According to SCAN, Sr3FeN3 (space group No. 176) has a computed E_gap of 0.00 eV.
At the DFT-PBEsol level, BaSrHfZrO6 (space group P42/mmc) shows a computed E_gap of 3.36 eV.
At the DFT-r2SCAN level, Li2RhAl (space group F-43m) (+1.2% uniaxial strain along [110]) shows a computed E_gap of 0.00 eV.
According to revPBE, magnesium aluminate (MgAl2O4) (space group No. 160) has a computed E_gap of 4.53 eV.
At the HSEsol level, monoclinic NiP2 (space group C2/c) shows a computed E_gap of 1.36 eV. Measurements on it find an optical gap of 0.73 eV (298 K).
According to HSE06@PBE, CdAl2HfO6 (space group P-3m1) (-1.5% biaxial strain in the (0001) plane) has a computed E_gap of 3.41 eV.
According to DFT (LDA), WMoSe4 (space group P-6m2) (at 4.5 GPa) has a computed E_gap of 0.61 eV. When Mo0.5W0.5Se2 (monolayer, P63/mmc) is measured, the optical gap is 1.63 eV (monolayer, 12 K, photoluminescence).
At the DFT-PBEsol level, 4H-Ag (space group P63/mmc) (+1.5% uniaxial strain along [1-100]) shows a computed E_gap of 0.00 eV. In the lab, unstrained Ag (Fm-3m) shows a band gap of 0 eV (a metal, no gap).